Relaxed structures from a DFT study of InAs (F-43m) with Sn on 1.56% of the As sites (2.8×10²⁰ cm⁻³); periodic array of neutral dopants, at the undoped r2SCAN+rVV10 lattice

They can include metastable forms, forms that only their symmetry keeps from distorting, and reference structures, such as a clean host or a free molecule. Many lattices were held, and may come from another functional.

A doped cell (63 As, 64 In and 1 Sn atoms), relaxed in r2SCAN on the undoped crystal's lattice:
128
Lattice="0 12.1647 12.1647 12.1647 0 12.1647 12.1647 12.1647 0" pbc="T T T"
In 6.082 6.082 0
In 9.123 9.123 0
As 1.521 1.521 1.52
As 4.562 4.562 1.52
As 7.603 7.603 1.521
As 10.644 10.644 1.52
In 3.041 0 3.04
In 0 3.041 3.04
In 6.081 3.045 3.042
In 3.045 6.081 3.042
In 9.123 6.082 3.041
In 6.082 9.123 3.041
In 12.161 9.125 3.042
In 9.125 12.161 3.042
As 4.562 1.521 4.562
As 1.521 4.562 4.562
As 7.604 4.562 4.562
As 4.562 7.604 4.562
As 10.644 7.602 4.562
As 7.602 10.644 4.562
As 13.685 10.644 4.562
As 10.644 13.685 4.562
In 6.083 0 6.082
In 3.041 3.041 6.082
In 0 6.083 6.082
In 6.081 6.081 6.078
In 9.125 9.125 6.078
In 15.206 9.123 6.082
In 12.165 12.165 6.082
In 9.123 15.206 6.082
As 7.603 1.521 7.603
As 4.562 4.562 7.603
As 10.616 4.59 7.608
As 1.521 7.603 7.603
As 7.603 7.603 7.593
As 13.685 7.603 7.603
As 4.59 10.616 7.608
As 10.644 10.644 7.603
As 16.727 10.644 7.603
As 7.603 13.685 7.603
As 13.685 13.685 7.603
As 10.644 16.727 7.603
In 6.083 3.041 9.124
In 3.041 6.083 9.124
In 9.107 6.098 9.125
In 6.098 9.107 9.125
In 12.165 9.123 9.124
In 18.246 9.125 9.128
In 9.123 12.165 9.124
In 15.206 12.165 9.124
In 12.165 15.206 9.124
In 9.125 18.246 9.128
In 12.11 3.096 9.178
In 3.096 12.11 9.178
As 7.602 4.563 10.645
As 4.563 7.602 10.645
As 10.643 7.603 10.645
As 16.726 7.602 10.644
As 7.603 10.643 10.645
As 13.686 10.644 10.644
As 19.769 10.644 10.644
As 10.644 13.686 10.644
As 16.727 13.685 10.644
As 7.602 16.726 10.644
As 13.685 16.727 10.644
As 10.644 19.769 10.644
As 10.616 1.526 10.672
As 13.68 4.59 10.672
As 1.526 10.616 10.672
As 4.59 13.68 10.672
In 6.082 6.082 12.164
In 12.163 6.098 12.181
In 9.124 9.124 12.164
In 15.21 9.125 12.163
In 6.098 12.163 12.181
In 12.165 12.165 12.165
In 18.246 12.161 12.163
In 9.125 15.21 12.163
In 15.206 15.206 12.165
In 21.272 15.207 12.181
In 12.161 18.246 12.163
In 15.207 21.272 12.181
As 10.643 4.563 13.686
As 7.603 7.603 13.685
As 13.695 7.603 13.685
As 4.563 10.643 13.686
As 10.643 10.643 13.685
As 16.726 10.644 13.686
As 7.603 13.695 13.685
As 13.685 13.685 13.686
As 19.768 13.676 13.685
As 10.644 16.726 13.686
As 16.728 16.728 13.685
As 13.676 19.768 13.685
In 9.124 6.082 15.206
In 6.082 9.124 15.206
In 12.163 9.107 15.19
In 9.107 12.163 15.19
In 15.205 12.166 15.211
In 12.166 15.205 15.211
In 18.263 15.207 15.19
In 15.207 18.263 15.19
As 10.643 7.602 16.725
As 7.602 10.643 16.725
As 13.68 10.616 16.699
As 10.616 13.68 16.699
As 16.754 13.691 16.699
As 19.768 16.728 16.725
As 13.691 16.754 16.699
As 16.728 19.768 16.725
In 15.205 9.128 18.248
In 12.11 12.11 18.192
In 18.242 12.166 18.248
In 9.128 15.205 18.248
In 15.26 15.26 18.192
In 12.166 18.242 18.248
In 18.263 18.263 18.245
In 21.272 21.272 18.245
As 10.616 10.616 19.762
Sn 13.685 13.685 19.768
As 16.754 16.754 19.762
As 19.768 19.768 19.777
In 12.166 9.128 21.287
In 9.128 12.166 21.287
In 18.242 15.205 21.287
In 15.205 18.242 21.287
In 12.166 12.166 24.325
In 15.205 15.205 24.325
